DFT results

Formula & Space group & System & Functional & Result & expt. \\
\hline
IrAl$_3$ & Pm$\bar{3}$n, #223 & - & r2SCAN & lattice constant a 4.864 Å; density 7.883 g/cm³; mean distance to the nearest neighbour 2.504 Å & - \\
nickel trialuminide & C2/m, #12 & ε_[100] = -1%, uniaxial & r2SCAN & lattice constant a 8.799 Å; lattice constant b 2.787 Å; lattice constant c 4.610 Å; density 4.192 g/cm³; mean distance to the nearest neighbour 2.567 Å; shortest distance from Al to its first shell of neighbours 2.552 Å & unstrained NiAl3 (Pnma): density 4 g/cm³ \\
Y$_3$Sc$_2$Al$_2$N$_7$ & R$\bar{3}$m, #166 & - & r2SCAN & lattice constant a 3.234 Å; lattice constant c 55.02 Å; density 5.085 g/cm³; mean distance to the nearest neighbour 2.262 Å & - \\
Ti4ZnCoN2 & Amm2 & -2.4% biaxial strain in the (010) plane & PBEsol & lattice constant a 4.043 Å; lattice constant b 2.966 Å; lattice constant c 15.12 Å; density 6.295 g/cm³; mean distance to the nearest neighbour 2.126 Å; shortest distance from Ti to its first shell of neighbours 2.016 Å & - \\
bismuth oxytelluride & I4/mmm, #139 & biaxial ε$_∥$ = +0.8%, (110) plane & r2SCAN & lattice constant a 3.995 Å; lattice constant c 12.89 Å; density 9.320 g/cm³; mean distance to the nearest neighbour 2.565 Å; shortest distance from O to its first shell of neighbours 2.345 Å; longest distance from O to its first shell of neighbours 2.345 Å & unstrained Bi2O2Te (tetragonal layered, I4/mmm): a = 3.98, c = 12.7 Å \\
Pt$_4$GeSi & P4/mmm, #123 & - & PBEsol & lattice constant a 3.934 Å; lattice constant c 6.159 Å; density 15.35 g/cm³; mean distance to the nearest neighbour 2.471 Å & - \\
monoclinic germanium monoarsenide & C2/m, #12 & - & r²SCAN+D3(BJ) & lattice constant a 15.91 Å; lattice constant b 3.783 Å; lattice constant c 9.589 Å; density 5.222 g/cm³; mean distance to the nearest neighbour 2.446 Å; β of the conventional cell 102.7 ° & density 5.37 g/cm³ (SiAs type, directly measured density) \\
Zr$_3$TaN$_4$ & Pmm2, #25 & - & r2SCAN & lattice constant a 3.126 Å; lattice constant b 5.488 Å; lattice constant c 5.424 Å; density 9.114 g/cm³; mean distance to the nearest neighbour 2.243 Å & - \\
SrPbCdO$_2$Cl$_2$ & Cm, #8 & - & r2SCAN & lattice constant a 12.24 Å; lattice constant b 3.887 Å; lattice constant c 7.506 Å; density 5.592 g/cm³; mean distance to the nearest neighbour 2.388 Å; β of the conventional cell 122.0 ° & - \\
Hg$_3$Zn$_2$Te$_5$ & I$\bar{4}$m2, #119 & ε_[001] = +2.4%, uniaxial & r2SCAN & lattice constant a 4.468 Å; lattice constant c 32.81 Å; density 6.949 g/cm³; mean distance to the nearest neighbour 2.741 Å; shortest distance from Te to its first shell of neighbours 2.677 Å; longest distance from Te to its first shell of neighbours 2.841 Å & - \\
W$_2$Mo$_3$N$_5$ & P$\bar{6}$m2, #187 & - & PBEsol & lattice constant a 2.845 Å; lattice constant c 14.23 Å; density 12.08 g/cm³; mean distance to the nearest neighbour 2.158 Å & - \\
Li$_3$TaS$_4$ & P$\bar{4}$3m, #215 & - & PBEsol & lattice constant a 6.021 Å; density 2.511 g/cm³; mean distance to the nearest neighbour 2.360 Å & - \\
BaYAgSSe2 & Cmcm & - & PBEsol & lattice constant a 4.170 Å; lattice constant b 13.81 Å; lattice constant c 10.34 Å; density 5.848 g/cm³; mean distance to the nearest neighbour 2.682 Å; mean distance from Se to its 3 nearest neighbours 2.789 Å & - \\
1T-tantalum disulphide & - & biaxial ε$_∥$ = -1.2%, (0001) plane & r²SCAN+D3(BJ) & lattice constant a 3.322 Å; lattice constant c 5.956 Å; density 7.147 g/cm³; mean distance to the nearest neighbour 2.457 Å; shortest distance from S to its first shell of neighbours 2.457 Å; longest distance from S to its first shell of neighbours 2.457 Å & unstrained TaS2 (1s, P-3m1): density 7.16 g/cm³ (x-ray); unstrained TaS2 (α, CdI2 type (C6), P-3m1): a = 3.346, c = 5.86 Å (X-ray diffraction) \\
indium(II) telluride & Fm$\bar{3}$m, #225 & - & r2SCAN & lattice constant a 6.230 Å; density 6.659 g/cm³; mean distance to the nearest neighbour 3.115 Å; mean distance from Te to its 6 nearest neighbours 3.115 Å & a = 6.18 Å (cubic rocksalt, 300 K, powder X-ray diffraction); InTe (tetragonal, I4/mcm): density 6.29 g/cm³ \\
Cu$_2$In$_2$SO$_3$ & Cm, #8 & - & r2SCAN & lattice constant a 11.68 Å; lattice constant b 3.445 Å; lattice constant c 5.833 Å; β of the conventional cell 90.83 ° & - \\